formula, symmetry, system, functional, remark, computed minimum direct band gap [eV], measured
ZnCs₂Ge₃S₈, P2₁/c, geometry optimized at the r²SCAN+rVV10 level, HSE06 with spin-orbit coupling, it relaxed far from the starting structure, 3.27, -
TiOBr, Pmmn, -, DFT (r2SCAN), -, 0.39, band gap = 1.65 eV (bulk)
rutile MnF₂, -, -, r2SCAN+D3, D3 may have made this false, 3.04, band gap = 9.0 eV (rutile)
KAsSe₂, Cc, geometry optimized at the r²SCAN+rVV10 level, DD-r2SCANH with spin-orbit coupling, -, 2.87, -
GaYBa₂Te₅, Cmc2₁, geometry optimized at the r²SCAN+rVV10 level, "G0W0@r2SCAN, plus r2SCAN's shift by spin-orbit coupling", -, 1.26, "band gap = 1.08 eV (powder, diffuse reflectance)"
marcasite-type RuAs2, Pnnm, on the r2SCAN structure, r2SCAN0, -, 2.34, -
Tl2Hg3Se4, C2/c, -, "r2SCAN, corrected for spin-orbit coupling", -, 1.59, optical gap = 1.57 eV (at an unstated temperature)
In₂La₂BaSe₇, Pbam, geometry optimized at the r²SCAN+rVV10 level, DD-RSH-CAM with spin-orbit coupling, -, 1.68, -
SnCdNa₂S₄, C2, geometry optimized at the r²SCAN+rVV10 level, r2SCAN0, -, 3.92, -
CdI2-type CoI₂, -, geometry from r2SCAN+U with rVV10 dispersion, G0W0@r2SCAN+U, -, 3.31, -
Zn₂P₂S₆, C2/m, geometry optimized at the r²SCAN+rVV10 level, G0W0@HSE06, -, 4.13, -
rock-salt MgS, -, -, r2SCAN+D4, -, 4.73, -